Formula & Symmetry & System & Functional & Remark & Result & experiment \\
\hline
PdMg5 & P-62m & - & r2SCAN & - & formation energy -0.2 eV/atom & - \\
AgZn2AlSe4 & I-42m & - & DD-r2SCANH+SOC & - & theoretical smallest direct gap 2.552 eV & - \\
Ga5AlPAs5 & P3m1 & - & HISS+SOC & - & theoretical band gap 1.7 eV & - \\
CoPt2Cu & P4/mmm & - & HSE06 & - & lowest optical phonon at the zone centre (negative if imaginary) 72.68 cm⁻¹ & - \\
Hf3NbN4 & Pmm2 & - & r2SCAN & doubtful & electron-phonon coupling constant λ 1.224; electrons' mean free path at 300 K 1.488 nm & - \\
Au2HgSiS2Se2 & C2 & - & rev-vdW-DF2 & - & mean electron effective mass 0.43 m_e & - \\
Sn2Pt2S3Se5 & Pm & - & rVV10 & - & bulk modulus 38 GPa & - \\
TiZn2Ge & P4/mmm & - & PBEsol & without LO-TO splitting & highest zone-center phonon frequency 280 cm-1 & - \\
Sn3Se3S2Te & P1 & - & LDA & - & theoretical band gap 0.4 eV & - \\
Cu3Au-type PtCu3 & - & [110] axis strained uniaxially by +3% & r2SCAN & - & density 12.71 g/cm³; mean distance to the nearest neighbour 2.596 Å; shortest distance from Cu to its first shell of neighbours 2.596 Å; longest distance from Cu to its first shell of neighbours 2.683 Å; mean transverse strain -1.049 % & - \\
AuAgSn & F-43m & - & N12 & - & lowest optical phonon at the zone centre (negative if imaginary) 106.2 cm⁻¹ & - \\
Ca4GeS5 & I4 & at 2 gigapascals & HSE06 & - & theoretical band gap 2.7 eV & - \\
ordered Zr2In0.5Al0.5 & P-6m2 & - & rev-vdW-DF2 & doubtful: it includes the strain energy of another functional's geometry & formation energy -0.3 eV/atom & - \\
Nb2VMn3 & P4/mmm & +3% biaxial strain in the (110) plane & HSE06 & - & density of states within about 0.2 eV of the Fermi level 0.226 states/eV per atom; energy relative to the unstrained cell 31.57 meV/atom; mean in-plane stress, positive in tension 11.90 GPa & - \\
MgCd3S3Se & P3m1 & at 1 gigapascals & HSE06 & - & theoretical smallest direct gap 2.047 eV & - \\
B-tantalum pentoxide & C2/c & at 6 gigapascals & SOGGA & - & theoretical band gap 3.3 eV & Ta2O5 (phase not stated): band gap 4.0 eV (n-type) \\
ordered ZrTe0.5Se0.5 & Imma & - & PET-OMat-S (machine-learned potential) & doubtful: it includes the strain energy of another functional's geometry & formation energy -1.0 eV/atom & - \\
AgCuZnSnTe4 & I-4 & - & r2SCAN & - & volume 30 Å³/atom & - \\
CoNi7 & Fm-3m & at the lattice parameters of CoIr7 & HISS & doubtful & lowest optical phonon at the zone centre (negative if imaginary) 102.4 cm⁻¹ & - \\
LiAlSe2 (lithium aluminum selenide) & P-4m2 & - & rev-vdW-DF2 & - & lowest optical phonon at the zone centre (negative if imaginary) 123.6 cm⁻¹ & - \\
RbCsIn2Se4 & P-6m2 & - & r2SCAN & - & volume 30 Å³/atom & - \\
CsMg4P3 & P4/mmm & at the lattice parameters of CsMg4As3 & LDA & - & theoretical band gap 1.3 eV & - \\
Nb3MoRu2 & Cmmm & - & PBEsol & - & density of states within about 0.2 eV of the Fermi level 0.754 states/eV per atom; shear modulus (Hill average) 91.55 GPa; Young's modulus (Hill average) 244.8 GPa; Drude plasma energy (mean over directions) 4.562 eV; resistivity times mean free path, ρλ (mean over directions) 11.39 10⁻¹⁶ Ω m²; Poisson's ratio (Hill average) 0.337 & - \\
HfPtS4 & P-3m1 & +2% equibiaxial strain in (0001), other strain components zero & r2SCAN+D3(BJ) & - & theoretical smallest direct gap 1.565 eV & - \\
RbFeSe2 & C2/c & +0.8% biaxial strain in the (010) plane & r2SCAN+rVV10 & - & largest spin moment on one atom 3.499 μB & unstrained RbFeSe2 (C2/c): ordered moment 2.66 μB (for Fe, by neutron diffraction) \\
Mo6PtRh & Pm-3 & - & LDA & - & theoretical band gap 0.0 eV & - \\
IrRh2P3I5Cl & Cm & - & rVV10 & - & volume 26 Å³/atom & - \\
SrSn5 & P6/mmm & - & r2SCAN & - & bulk modulus 42 GPa & - \\
Au4Ag3 & I4/mmm & - & HSE06 & - & theoretical band gap 0.0 eV & - \\
AuSn2In & I-4m2 & at the lattice parameters of AuAg2In & r2SCAN & - & resistivity times mean free path, ρλ (along c) 7.327 10⁻¹⁶ Ω m² & - \\
BaAs2Te4 & R-3m & - & LDA & - & elastic constant C44 49.87 GPa; Poisson's ratio (Hill average) 0.266; longitudinal speed of sound in a polycrystal 3.793 km/s; transverse speed of sound in a polycrystal 2.143 km/s; elastic Debye temperature 227.8 K & - \\
Mg2ZnCdHf2O8 & Imm2 & - & HSE06 & without LO-TO splitting & highest zone-center phonon frequency 701 cm-1 & - \\